{"compound": "Ge3 Pt2 Ti1", "space_group": "Pm", "method": "r2SCAN meta-GGA", "ΔEf [eV per atom]": -0.44}
{"compound": "C1 Li1", "space_group": "Immm", "method": "MS1", "ΔEf [eV per atom]": -0.09, "expt.": "formation enthalpy = -59.4 kJ/mol for Li2C2, or -0.1539 eV/atom (298.15 K, evaluated thermochemical table)"}